DFT results

Compound  Symmetry  Case  Functional  Remark  Result  experimental value
K2TaF4Cl2  P4/mmm  -  DFT (LDA)  doubtful: it relaxed to a cell whose proportions differ from the given one's by over 8%; without LO-TO splitting  highest zone-center phonon 605 cm-1  -
ordered Sn0.5Si0.5O2  #65  [100]–[001] shear strain: +5.4%  GW (G0W0@PBE)  -  theoretical smallest direct gap 3.676 eV  -
Ge3C  C2/m  +2% biaxial strain in the (010) plane  DFT-PBE  -  density of states within about 0.2 eV of the Fermi level 0.095 states/eV per atom; energy relative to the unstrained cell 8.509 meV/atom; mean in-plane stress, positive in tension 3.718 GPa  -
Sn4S5Se3  P3m1  +3% biaxial strain in the (0001) plane  PBE+D3(BJ)  -  hole mass (harmonic mean over directions) 0.749 m_e; energy relative to the unstrained cell 16.43 meV/atom; mean in-plane stress, positive in tension 3.621 GPa  -
iron pyrite (FeS2)  -  -  MACE-MPA-0 (machine-learned potential)  -  lowest optical phonon at the zone centre (negative if imaginary) 188.8 cm⁻¹  -
Cr2As  #129  biaxial ε∥ = -1%, (001) plane  DFT (LDA)  -  volume 12.2 Å³/atom  unstrained Cr2As (P4/nmm): volume 13.64 Å³/atom (diffraction)
ordered Ba0.5Sr0.5ZnGe  #187  -  MACE-MPA-0 (machine-learned potential)  -  formation energy -0.51 eV/atom  -
B2 CoFe  #221  -  DFT-PBEsol  -  bulk modulus 221 GPa  bulk modulus 188 GPa (300 K)
ScInN2  R-3m  -  DFT-PBE  -  hole mass (harmonic mean over directions) 0.422 m_e; shear modulus (Hill average) 100.2 GPa; Young's modulus (Hill average) 253.5 GPa; elastic constant C11 357.0 GPa; elastic constant C12 103.7 GPa  -
Si2CGe  #156  -1.2% [0001] uniaxial strain  DFT-r2SCAN  without LO-TO splitting  highest zone-center phonon 737 cm-1  -
NbAl2  #139  at 6 GPa  DFT-r2SCAN  -  density of states within about 0.2 eV of the Fermi level 0.578 states/eV per atom; mean Fermi velocity 5.464 10⁵ m/s  -
HfW  R-3m  -  MACE-MPA-0 (machine-learned potential)  -  formation energy 0.38 eV/atom  -
KGaF4  I-4m2  -  PET-MAD-S 1.6+D3(BJ) (machine-learned potential)  -  shear modulus (Hill average) 16.30 GPa; Young's modulus (Hill average) 41.54 GPa; elastic constant C11 60.21 GPa; elastic constant C12 21.45 GPa; elastic constant C13 19.06 GPa; elastic constant C33 41.07 GPa  -
HfSnS4  #164  -  PET-OMat-S+D3(BJ) (machine-learned potential)  -  elastic constant C44 11.69 GPa; Poisson's ratio (Hill average) 0.236  -
HgZnS2  P63mc  at 3 GPa  DFT-r2SCAN  -  volume 21.7 Å³/atom  -
palladium silicide (Pd2Si)  #225  (001) plane strained biaxially by +1.5%, remaining dimensions unchanged  DFT-PBE  -  lowest optical phonon at the zone centre (negative if imaginary) 164.8 cm⁻¹  -